Compound  Symmetry  Theory  Volume [Å³ per atom]  observed
Sn2TlRbBr6  C2/c  r2SCAN+rVV10  36  -
ZnMg2Ca2  Cmc21  r2SCAN  27  -
PuNi2O6  Pnnm  r2SCAN+U  11  -
gallium orthophosphate (GaPO4)  P21  r2SCAN  15  GaPO4 (P3121): volume = 12.74 Å³/atom (293 K, diffraction)
AuRbPo  Pmma  r2SCAN+rVV10  37  -
Bi2TeSeBr2  P3m1  r2SCAN+rVV10  33  -
AuLiI6  P-1  r2SCAN+rVV10  41  -
CdHgK2Br6  R3  r2SCAN+rVV10  32  -
LaScPt2Cu  I-4m2  r2SCAN  20  -
AuSr5As2O  Cmc21  r2SCAN+rVV10  27  -
SnRhLa3  Amm2  r2SCAN  31  -
Ir3Ni7  C2/m  r2SCAN  12  -
Y3Rh2In4  P-6  r2SCAN  22  -
PuBaLiBr6  P-31c  r2SCAN+U  36  -
Au2CuMg4  R-3m  r2SCAN  18  -
Ca2SrPo3  Immm  r2SCAN+rVV10  36  -
Cu2Sb3  R-3c  r2SCAN  22  -
SnAgNd  P63mc  r2SCAN  25  -
Cr2AlTl2S6  C2/m  r2SCAN  21  -
Ag3SeF2  Immm  r2SCAN  17  -
Mg2SiSe4  I-42m  r2SCAN+rVV10  27  -
Bi2NdRb3S6  C2/m  r2SCAN+rVV10  29  -
AlNb3Ta2  Cmmm  r2SCAN  18  -
Sc10Bi3Sb3  P-62m  r2SCAN  24  -
Ti4Am3YO12  P1  r2SCAN+U  12  -
CmOCl  P4/nmm  r2SCAN  18  -
AuNi3Sr2Sb4  P-4m2  r2SCAN  22  -
RbSeO3F  Pnma  r2SCAN  18  -
SnMo4GeC2  P-6m2  r2SCAN  14  -
C24H22N4O6  P-1  r2SCAN+rVV10  9  -
Zn4Ag4Ba  I4/m  r2SCAN  21  -
Mg5AgSn4  P4/mmm  r2SCAN  22  -